1. Hf2Ti2Cd2AlGa [Pmm2], on the lattice of Hf2Ti2In2AlGa: r²SCAN density of electronic states g(E) within roughly 0.4 eV on either side of the Fermi level 0.842 states/eV per atom
2. W₆Ta [#12]: MACE-MPA-0 (machine-learned potential) V/N 16.3 Å^3/atom
3. Mg₂SnO₄ (magnesium orthostannate) [#12]: WC theoretical band gap 2.50 eV
4. In7GaSe4S4 [P3m1], +1.5% biaxial strain in the (0001) plane: TPSS theoretical band gap 0.54 eV
5. ZnH₂ (zinc dihydride) [#136], with the lattice vectors of MgH₂: r²SCAN average distance from the Zn site to its 6 nearest neighbors 1.942 Å
6. TeO₂ (tellurium(IV) oxide) [#5]: rev-vdW-DF2 mass density 5.844 g/cm³, avg. NN distance r_NN 1.932 Å, lattice constant a 7.225 Å, b-axis lattice constant 4.678 Å, cell length c 5.384 Å, cell angle beta (conventional cell) 94.45 deg; vs lab value: TeO2 (paratellurite, P41212): density 5.9 g/cm³ (single crystal, 293 K)
7. Sn₂TiS₆ [#162]: r2SCAN+rVV10 V/N 22.1 Å^3/atom
8. Cr₂MoGe [#40], -3% biaxial strain parallel to (010): r²SCAN lattice constant a 4.519 Å, b-axis lattice constant 6.832 Å, cell length c 6.470 Å, mass density 9.065 g/cm³, avg. NN distance r_NN 2.367 Å, distance from molybdenum to the closest atom in its first coordination shell 2.343 Å
9. antifluorite dilithium selenide: optB88-vdW V/N 18.1 Å^3/atom; vs lab value: volume 18.05 Å³/atom (diffraction)
10. GaRh₅As [#123]: rVV10 V/N 15.4 Å^3/atom
11. Y2C3N6 [R-3c], +1.2% biaxial strain in the (0001) plane: PET-OMat-S (machine-learned potential) V/N 16.8 Å^3/atom
12. SnAs₄Se₇ [#164]: BEEF-vdW E_f -0.13 eV atom⁻¹
13. Na4Si3Ge [Pmm2]: PET-OMAD-S (machine-learned potential) V/N 23.6 Å^3/atom
14. BaSb3 [P21/c]: HSE06 distance from barium to the closest atom in its first coordination shell 3.599 Å, maximum first-shell bond length around barium 3.877 Å
15. GaNiMo₄S₈ [#216]: optB86b-vdW density of electronic states g(E) within roughly 0.4 eV on either side of the Fermi level 0.467 states/eV per atom
16. MnCo₄AgSe₈ [#216]: HSE06 (remark: doubtful: it includes the strain energy of another functional's geometry) E_f -0.46 eV atom⁻¹